Compound & Symmetry & Case & Theory & Remark & Result & experiment \\
\hline
orthorhombic ScInS$_{3}$ & No. 36 & - & G0W0 from r2SCAN (with r2SCAN's spin-orbit coupling added) & - & theoretical least direct gap by G0W0 with spin-orbit coupling 3.41 eV; theoretical excess of the least direct gap over the band gap by G0W0 with spin-orbit coupling 0.10 eV & - \\
orthorhombic V$_{2}$Mn$_{3}$Ga & No. 65 & - & r2SCAN & - & energy of the cheapest swap of two unlike atoms -0.12 eV & - \\
Ag3Hg2In3Te8 & P-4 & - & r2SCAN+rVV10 & - & density 6.41 g/cm³; energy above competing phases 22 meV/atom; cohesive energy 2.70 eV/atom & - \\
orthorhombic SrTi$_{2}$O$_{5}$ & No. 63 & - & the study of doping limits (r2SCAN, against HSE06's band edges) & - & n-type doping limit below the conduction-band bottom -0.07 eV & - \\
HgIn2S4 & Fd-3m & - & r2SCAN+rVV10 & - & density 5.74 g/cm³; energy above competing phases -32 meV/atom; cohesive energy 3.27 eV/atom & density 5.79 g/cm³ (spinel, directly measured density) \\
TbPd5In2 & I4/mmm & (114) surface & r2SCAN & - & adsorption energy of C by r2SCAN 2.725 eV; adsorption energy of CH3 by r2SCAN 0.50 eV; adsorption energy of C less that of CH3 by r2SCAN 2.22 eV & - \\
tetragonal V$_{5}$Si$_{4}$ & No. 92 & (101) surface & r2SCAN & - & surface energy 2.06 J/m² & - \\
orthorhombic Sr$_{2}$AgGe$_{3}$ & No. 69 & - & r2SCAN & - & bulk modulus 54 GPa & - \\
Mg2NbN3 & Cmcm & (001) surface & r2SCAN+rVV10 & - & ionization potential 5.01 eV & - \\
tetragonal ordered AgGa$_{0.5}$Al$_{0.5}$S$_{2}$ & No. 82 & - & r2SCAN & - & energy of formation -0.77 eV per atom & - \\
calcite-type GaBO3 & R-3c & - & r2SCAN+rVV10 & - & volume 8.5 Å³ per atom & volume 8.53 Å³/atom (100 K, diffraction) \\
monoclinic Y$_{11}$ScIn$_{12}$S$_{36}$ & No. 6 & - & HSE06+D3 & - & net moment 0.00 μB per atom & - \\
orthorhombic ThTaN$_{3}$ & No. 62 & - & r2SCAN+rVV10 & - & density 11.61 g/cm³; energy above competing phases -197 meV/atom; cohesive energy 7.60 eV/atom & - \\
orthorhombic Sr$_{2}$HgS$_{3}$ & No. 43 & (100) surface & r2SCAN & - & ionization potential 4.76 eV & - \\
orthorhombic Ag$_{2}$SiSe$_{3}$ & No. 36 & Mn$_{Si}$ & the study of a defect (r2SCAN+rVV10, along one configuration coordinate) & - & width of the defect's emission band at half its height, at 300 K 0.21 eV; defect's Huang-Rhys factor 6.5 & - \\
Nb4FeP & I422 & - & r2SCAN & - & largest atomic moment 1.84 μB; magnetisation 0.00 T; size of the spin polarisation at Fermi level 0.00 %; lead of parallel spins over the best other order -47 meV per magnetic atom & - \\
monoclinic ordered ZnSnSb$_{1.5}$P$_{0.5}$ & No. 5 & Na$_{i}$ & r2SCAN+rVV10 & may include the filling of a band & binding energy of one added Na atom -0.31 eV; voltage for one added Na atom -0.31 V & - \\
full-Heusler Ru$_{2}$TiGe & - & (100) surface & r2SCAN+rVV10 & - & work function 3.61 eV & - \\
monoclinic Y$_{15}$TiSe$_{16}$S$_{16}$ & No. 5 & - & r2SCAN & - & net moment 0.00 μB per atom & - \\
monoclinic SmMoO$_{4}$Cl & No. 12 & (010) surface & r2SCAN+rVV10 & 4f levels left out & semilocal ionisation energy 7.31 eV; semilocal electron affinity 4.25 eV & - \\
orthorhombic Y$_{2}$CoC & No. 71 & - & r2SCAN+rVV10 & - & barrier to sliding 20.31 meV/Å²; barrier to sliding, at the harder gap if there are two 20.31 meV/Å² & - \\
cubic Sc$_{2}$Ti$_{2}$O$_{7}$ & No. 227 & - & the RPA on two polymorphs (on r2SCAN's orbitals) & - & energy above the other structure by the RPA 46 meV per atom & - \\
tetragonal PbCuF$_{4}$ & No. 140 & - & PBEsol & - & volume 14.6 Å³ per atom & - \\
Ni4N & Pm-3m & - & r2SCAN & - & elongation of the equilibrium shape 1; flatness of the equilibrium shape 1; mean surface energy of the equilibrium shape 1.83 J/m²; formation energy of a 5 nm particle 0.232 eV per atom; sphericity of the equilibrium shape 0.96 & - \\